Simulation summary

When germanium carbide (R$\bar{3}$m) (+2.4% [0001] uniaxial strain, lateral dimensions fixed) is calculated with RPBE, the computed band gap is 0.47 eV.
When rock-salt lithium chloride (Fm$\bar{3}$m) is calculated with PBE0@PBE, the computed band gap is 8.56 eV. In the lab, it shows a band gap of 9.4 eV (NaCl structure).
We ran r2SCAN on VFe2In (Fm-3m) (on the lattice of VFe2Al) and found that its computed band gap is 0.00 eV.
When ScInN$_2$ (R3m) (at 10 GPa) is calculated with HSE06, the computed band gap is 2.56 eV.
We ran r2SCAN on hexagonal Ti$_3$Sn and found that its computed band gap is 0.00 eV.
We ran PBEsol on AuPd2AgSn2 (P-3m1) and found that its computed band gap is 0.00 eV.
When LiI (Fm-3m) (at 0.5 GPa) is calculated with r2SCAN, the computed band gap is 5.07 eV. Experiment gives LiI (Fm-3m) at ambient pressure a band gap of 5.9 eV.
When Li2O (Fm-3m) is calculated with PBE0@PBE, the computed band gap is 7.36 eV. In the lab, it shows a band gap of 8.0 eV (single crystal).
We ran PBE on scheelite-type NaO$_4$Re (constrained to the NaO$_4$I lattice) and found that its computed band gap is 3.55 eV.
When defect chalcopyrite zinc thiogallate is calculated with LDA, the computed band gap is 2.25 eV.
When vacancy-ordered double perovskite cesium hexachloroplumbate(IV) is calculated with HSE06@PBE, the computed band gap is 2.57 eV.
We ran PBEsol on CdSe (P63/mmc) and found that its computed band gap is 0.00 eV. When CdSe (wurtzite, P63mc) is measured, the band gap is 1.75 eV (298 K).
When NiRuAl2 (Fm-3m) is calculated with WC, the computed band gap is 0.00 eV.
We ran PBEsol on Mg4SnGe (P4/mmm) and found that its computed band gap is 0.00 eV.
When HfSiC$_2$ (P3m1) (constrained to the TiSiC$_2$ lattice) is calculated with HSE06, the computed band gap is 1.82 eV.
When gamma-CuTi-type ZrAg (+3.6% [110] uniaxial strain, lateral dimensions fixed) is calculated with PBEsol, the computed band gap is 0.00 eV.
We ran AM05 on niobium phosphide (I4$_1$md) and found that its computed band gap is 0.00 eV. Experiment gives it a band gap of 0 eV (non-centrosymmetric tetragonal, metallic, no gap).
We ran B3LYP on InAlP$_2$ (P3m1) ((0001)-plane biaxial strain: -4.5%) and found that its computed band gap is 2.21 eV. Experimentally, Al0.5In0.5P (alloy, F-43m) has a smallest direct gap of 2.61 eV (film, 6e+17 carriers per cm³, p-type cladding layer in laser structure, photoreflectance).
We ran TPSS on zinc-blende boron phosphide (F$\bar{4}$3m) and found that its computed band gap is 1.38 eV. Experimentally, BP (F-43m) has a band gap of 2.0 eV (adamantine, 300 K).
When cubic zinc sulfide is calculated with HSE06@PBE, the computed band gap is 3.40 eV. In the lab, ZnS (F-43m) shows a band gap of 3.68 eV (zincblende, 300 K).
We ran HSE06 on Cu3LaAl2O6 (C2/m) and found that its computed band gap is 3.17 eV.
When rock-salt potassium iodide is calculated with HSE06, the computed band gap is 5.13 eV. Measurements on it find a band gap of 6.3 eV (direct).
When cubic rhenium trioxide ((111)-plane biaxial strain: -1%) is calculated with LDA, the computed band gap is 0.00 eV. As measured, unstrained ReO3 (Pm-3m) has a band gap of 0 eV (a metal, no gap).
We ran optB88-vdW on wurtzite zinc telluride (P6$_3$mc) and found that its computed band gap is 1.01 eV. Measurements on ZnTe (P63mc) find a band gap of 2.3 eV (nanostructure, micro-photoluminescence of single nanowires at room temperature).
When gold(I) sulfide (Pn$\bar{3}$m) is calculated with HSE06@PBE, the computed band gap is 2.70 eV.
When 3R-silver indium oxide ((0001)-plane biaxial strain: -0.5%) is calculated with PBE, the computed band gap is 0.22 eV. As measured, unstrained AgInO2 (α, delafossite, R-3m) has a band gap of 1.92 eV.
We ran HSE06 on sodium iodide (Fm$\bar{3}$m) and found that its computed band gap is 4.78 eV. Experimentally, it has a band gap of 5.96 eV (from Wannier series limit, n=1 and 2 lines, optical exciton series).
When YLuV2O8 (I-4m2) is calculated with HSE06, the computed band gap is 4.46 eV.
When LiCdAs (F-43m) (on the lattice of LiZnAs) is calculated with HSE06, the computed band gap is 1.44 eV.
We ran PBE0@PBE on InAl$_2$BN$_4$ (P$\bar{4}$2m) and found that its computed band gap is 3.94 eV.
When H$_2$CdO$_2$ (P$\bar{3}$m1) is calculated with GW (G0W0@PBEsol), the computed band gap is 3.33 eV. As measured, H2CdO2 (P-3m1) has a band gap of 4.45 eV (nanostructure, 40 nm, optical absorption).
When SnO2 (Cc) is calculated with HSE06@PBE, the computed band gap is 3.88 eV. Measurements on SnO2 (phase not stated) find a band gap of 3.5 eV (approximate value, undoped n-type).